Calculated properties

According to r2SCAN, As4 Te1 Th5 in C2/m has a ΔH_f of -1.5 eV per atom.

At the the study of adsorption in HSE06 (starting from r2SCAN's structures) level, a (201) slab of ordered Hf0.25Ti0.75N in Cmmm shows a HSE06-calculated hydrogen adsorption energy ΔE_H of -0.38 eV, an E_ads of OH (HSE06) of -1.779 eV and a HSE06-calculated ΔE_H* − ΔE_OH* of 1.40 eV.

According to r2SCAN, ditantalum boride in I4/m has a mean atomic volume of 14 Å3/atom. As measured, Ta2B (I4/mcm) has a volume of 13.56 Å³/atom (diffraction).

At the the study of a defect in DD-RSH-CAM (with r2SCAN's lattice and size correction) level, a vacancy on the tellurium sublattice in beryllium telluride in F-43m shows an E_C − E_D (DD-RSH-CAM) of 1.31 eV, a defect acceptor level above the VBM (DD-RSH-CAM) of 2.39 eV and a distance of the deepest charge transition level from the closer band edge, calculated with DD-RSH-CAM of 1.45 eV.